DFT results

Within PBEsol, FeB-type YNi [Pnma] (+2.25% biaxial strain in the (100) plane) is found to have a lattice constant a of 6.841 angstrom, a lattice constant b of 4.158 angstrom, a unit-cell parameter c of 5.520 angstrom, a mass density of 6.244 g/cm³, an average nearest-neighbor distance ⟨dNN⟩ of 2.678 angstrom and a shortest Ni–X distance (X in the first shell) of 2.537 angstrom. Measurements on YNi (Pnma) find a = 7.12 Å (single crystal, single-crystal rotation and Weissenberg X-ray photographs, on the paper's own axes).
hexagonal Cu₃O₂Se [P6̄m2] was studied in PBEsol, where its lattice constant a equals 3.475 angstrom, its unit-cell parameter c equals 15.39 angstrom, its mass density equals 6.222 g/cm³, its average nearest-neighbor distance ⟨dNN⟩ equals 1.936 angstrom, its shortest Se–X distance (X in the first shell) equals 1.838 angstrom and its longest center-to-vertex distance in the Se coordination polyhedron equals 1.838 angstrom.
Within PBE, orthorhombic CMn₄Tm₉ [Cmcm] is found to have a lattice constant a of 8.929 angstrom, a lattice constant b of 15.22 angstrom and a unit-cell parameter c of 9.029 angstrom.
CoAl2 [Cmmm] was studied in LDA, where its lattice constant a equals 4.114 angstrom, its lattice constant b equals 12.21 angstrom, its unit-cell parameter c equals 2.923 angstrom, its mass density equals 5.105 g/cm³ and its average nearest-neighbor distance ⟨dNN⟩ equals 2.451 angstrom.
tetragonal CdS₂Zn [P4̄m2] was studied in PBEsol, where its lattice constant a equals 3.932 angstrom, its unit-cell parameter c equals 5.657 angstrom, its mass density equals 4.592 g/cm³, its average nearest-neighbor distance ⟨dNN⟩ equals 2.382 angstrom, its shortest Cd–X distance (X in the first shell) equals 2.510 angstrom and its longest center-to-vertex distance in the Cd coordination polyhedron equals 2.510 angstrom.
Within r2SCAN, rhombohedral C₆Nb₅V [R32] (at 3 GPa) is found to have a lattice constant a of 5.228 angstrom, a unit-cell parameter c of 16.93 angstrom, a mass density of 7.304 g/cm³, an average nearest-neighbor distance ⟨dNN⟩ of 2.202 angstrom and an avg. NN distance at the V site (6 neighbors) of 2.198 angstrom.
monoclinic CTaW [C2/m] was studied in PBE, where its lattice constant a equals 10.96 angstrom, its lattice constant b equals 3.092 angstrom, its unit-cell parameter c equals 5.377 angstrom, its mass density equals 15.72 g/cm³, its average nearest-neighbor distance ⟨dNN⟩ equals 2.143 angstrom and its β angle of the conventional unit cell equals 119.1 deg.
orthorhombic BaHfO₆PbZr [Pmmm] (+2% uniaxial strain along [010]) was studied in r2SCAN, where its lattice constant a equals 4.156 angstrom, its lattice constant b equals 6.012 angstrom, its unit-cell parameter c equals 5.853 angstrom, its mass density equals 8.066 g/cm³, its average nearest-neighbor distance ⟨dNN⟩ equals 2.252 angstrom and its shortest Pb–X distance (X in the first shell) equals 2.926 angstrom.
molybdomenite (lead(II) selenite) was studied in rev-vdW-DF2, where its lattice constant a equals 4.522 angstrom, its lattice constant b equals 5.563 angstrom, its unit-cell parameter c equals 6.615 angstrom, its mass density equals 6.960 g/cm³, its average nearest-neighbor distance ⟨dNN⟩ equals 1.892 angstrom and its β angle of the conventional unit cell equals 106.6 deg. Measurements on it find a = 4.544, b = 5.514, c = 6.634 Å (single crystal, single-crystal X-ray diffraction, on the paper's own axes) and a density of 7 g/cm³ (monoclinic, 298 K).
monoclinic LaO₈Ta₂Y [P2] was studied in PBE, where its lattice constant a equals 5.242 angstrom, its lattice constant b equals 5.671 angstrom, its unit-cell parameter c equals 5.427 angstrom, its mass density equals 7.437 g/cm³, its average nearest-neighbor distance ⟨dNN⟩ equals 2.005 angstrom and its β angle of the conventional unit cell equals 96.59 deg.
Within PBEsol, tetragonal gallium(III) antimonide [P4/mmm] is found to have a lattice constant a of 3.182 angstrom, a unit-cell parameter c of 4.531 angstrom, a mass density of 6.930 g/cm³, an average nearest-neighbor distance ⟨dNN⟩ of 3.182 angstrom and a closest interatomic contact involving gallium of 3.182 angstrom. In experiments on GaSb (F-43m), the density is 5.613 g/cm³ (300 K).
Within PBE, monoclinic As₇Ga₇InP [Cm] is found to have a lattice constant a of 27.75 angstrom, a lattice constant b of 4.068 angstrom, a unit-cell parameter c of 7.054 angstrom, a mass density of 4.995 g/cm³, an average nearest-neighbor distance ⟨dNN⟩ of 2.472 angstrom and a β angle of the conventional unit cell of 104.7 deg.
Within rev-vdW-DF2, tetragonal CoO₃Sb [P4mm] (+0.8% biaxial strain in the (001) plane) is found to have a lattice constant a of 3.674 angstrom, a unit-cell parameter c of 4.694 angstrom, a mass density of 5.993 g/cm³, an average nearest-neighbor distance ⟨dNN⟩ of 1.936 angstrom, a shortest O–X distance (X in the first shell) of 1.755 angstrom and a longest center-to-vertex distance in the O coordination polyhedron of 2.206 angstrom.
orthorhombic CuPdSn₈ [C222] (-1.2% uniaxial strain along [100]) was studied in PBE, where its lattice constant a equals 6.418 angstrom, its lattice constant b equals 11.89 angstrom, its unit-cell parameter c equals 6.474 angstrom, its mass density equals 7.523 g/cm³, its average nearest-neighbor distance ⟨dNN⟩ equals 2.807 angstrom and its shortest Cu–X distance (X in the first shell) equals 2.798 angstrom.
orthorhombic Ge₂PbSn [Pmm2] (-2.4% biaxial strain in the (100) plane) was studied in PBEsol, where its lattice constant a equals 4.397 angstrom, its lattice constant b equals 4.308 angstrom, its unit-cell parameter c equals 6.200 angstrom, its mass density equals 6.662 g/cm³, its average nearest-neighbor distance ⟨dNN⟩ equals 2.603 angstrom and its shortest Pb–X distance (X in the first shell) equals 2.691 angstrom.
Within PBEsol, orthorhombic MgO₆Zn₅ [C222] (-1.5% uniaxial strain along [001]) is found to have a lattice constant a of 4.588 angstrom, a lattice constant b of 13.77 angstrom, a unit-cell parameter c of 4.490 angstrom, a mass density of 5.236 g/cm³, an average nearest-neighbor distance ⟨dNN⟩ of 1.970 angstrom and a shortest Mg–X distance (X in the first shell) of 1.965 angstrom.